DFT results

Within r2SCAN, the (110) surface of pyrite-type GeN2 [Pa-3] (8.3 Å film) is found to have an E_vac − EF of 5.15 eV.

A 2D sheet of germanium(II) oxide [Pca21] (1L) was studied in r²SCAN+rVV10, where its hole conductivity effective mass (directional harmonic mean) equals 1.860 m_0.

A 2D sheet of ThOPo [P4/nmm] (1L) was studied in LDA, where its electron affinity χ equals 4.65 eV.

Within PBEsol, the (010) surface of MgSnPAs [Cc] (8.5 Å film) is found to have an electron affinity χ of 4.37 eV.

A (100) slab of Rb2VCl3F [Immm] (6.3 Å thick layer) was studied in r²SCAN+D3(BJ)-ATM (remark: not the ground state), where its magnetic moment equals 0.43 μB per atom.

Within BEEF-vdW, a (100) slab of Sc3Mo4 [I4/mmm] (6.3 Å thick layer) (remark: doubtful: it includes the strain energy of another functional's geometry) is found to have a surface energy σ of 2.17 J m⁻².

Al_Ge in BeHgGeSe4 [I-4] (1-in-5 replacement) was studied in HSE06, where its calculated largest energy gap near the Fermi level equals 1.758 eV and its calculated gap between the highest occupied and lowest unoccupied levels equals 0.000 eV.

Within PBEsol, a (11-20) slab of YZr3C2S2 [P3m1] (5.2 Å thick layer) is found to have an E_vac − EF of 3.22 eV.

A (100) slab of La2NTe [P4/nmm] (9.4 Å thick layer) was studied in WC, where its E_vac − EF equals 1.79 eV.

GdPt2Ge2 [P4/nmm] was studied in PBEsol, where its density of electronic states g(E) within roughly 0.4 eV on either side of the Fermi level equals 0.759 states/eV per atom, its spin polarisation of the electronic states near the Fermi level equals -34.07 % and its maximum site-projected spin moment equals 6.992 Bohr magnetons.

A (10-10) slab of Ag2Cr2TiSe6 [P-31m] (5.4 Å thick layer) was studied in r2SCAN, where its density of electronic states g(E) within roughly 0.2 eV on either side of the Fermi level equals 0.231 states/eV per atom, its spin polarisation of the electronic states near the Fermi level equals 80.51 % and its maximum site-projected spin moment equals 2.030 Bohr magnetons.

Within PET-OMat-S (machine-learned potential), a (100) slab of WPtAu [P4/nmm] (6.9 Å thick layer) is found to have a surface energy σ of 2.00 J m⁻².

Within r²SCAN+D3(BJ)-ATM, TiSnSb [Fddd] is found to have a density of electronic states g(E) within roughly 0.4 eV on either side of the Fermi level of 0.575 states/eV per atom.

Sn_Ge⁰ (site 2 of 3) in SnGe3Si10 [Cm] (supercell of 28 atoms) was studied in PBEsol, where its average displacement of first-nearest-neighbor atoms away from the defect site equals 0.134 angstrom and its maximum host-atom displacement equals 0.164 angstrom.

Ni_Ru (next to 7 Al, 6 Ru and 1 Ta) in TaRu6Al5 [C2/m] (1-in-18 replacement) was studied in PBEsol, where its density of electronic states g(E) within roughly 0.4 eV on either side of the Fermi level equals 0.587 states/eV per atom.

A film with its surfaces parallel to the (100) planes of FeCo4Ge (approximately 15 Å thick, indexed in the ordered unit cell, with Ni on the outermost Co sites) was studied in HISS (remark: doubtful: the cells may be in different spin or electronic states, so their differences needn't come from the stated change), where its E_vac − EF equals 4.17 eV.

Mn_Li⁰ (site 1 of 2) in Li2MnZrSe4 [P2/m] (supercell of 32 atoms) was studied in PBEsol (remark: not the ground state), where its density of electronic states g(E) within roughly 0.4 eV on either side of the Fermi level equals 0.272 states/eV per atom, its spin polarisation of the electronic states near the Fermi level equals 15.94 %, its total spin magnetic moment of the cell equals 23.71 Bohr magnetons and its maximum site-projected spin moment equals 4.250 Bohr magnetons.

Within PBEsol+D3(BJ), a (100) slab of Au2In2Bi [Cmc21] (6.4 Å thick layer) (remark: doubtful) is found to have an E_vac − EF of 4.17 eV.

Te_Cl (site 1 of 3) in cesium aluminum chloride [Pnma] (1-in-32 replacement) was studied in PBEsol+D3(BJ), where its calculated largest energy gap near the Fermi level equals 3.320 eV and its calculated gap between the highest occupied and lowest unoccupied levels equals 0.254 eV.

Within BEEF-vdW, a (10-10) slab of MgCu5 [R32] (5.2 Å thick layer) is found to have a density of electronic states g(E) within roughly 0.2 eV on either side of the Fermi level of 0.415 states/eV per atom.

V_Al⁰ (12-fold site) in BaPt4Al6 [P-6m2] (supercell of 33 atoms) was studied in PBEsol, where its density of electronic states g(E) within roughly 0.4 eV on either side of the Fermi level equals 0.393 states/eV per atom.

Within HSE06, S_F in BaMgBiF [P4/nmm] (1-in-8 replacement) is found to have a calculated largest energy gap near the Fermi level of 1.335 eV, a calculated gap between the highest occupied and lowest unoccupied levels of 0.000 eV and a maximum site-projected spin moment of 0.114 Bohr magnetons. When undoped BaMgBiF (LaOAgS-type (1111) tetragonal, P4/nmm) is measured, the band gap is 0.9 eV (powder, diffuse reflectance).

A neutral Co vacancy (8-fold site) in Co5Si3 [P63/mcm] (32-atom cell) was studied in HSE06, where its density of electronic states g(E) within roughly 0.4 eV on either side of the Fermi level equals 0.108 states/eV per atom, its spin polarisation of the electronic states near the Fermi level equals 84.87 %, its total spin magnetic moment of the cell equals 21 Bohr magnetons and its maximum site-projected spin moment equals 1.490 Bohr magnetons.

ZrSe [I41md] was studied in LDA (remark: doubtful), where its extinction coefficient κ (λ = 589 nm) equals 2.458.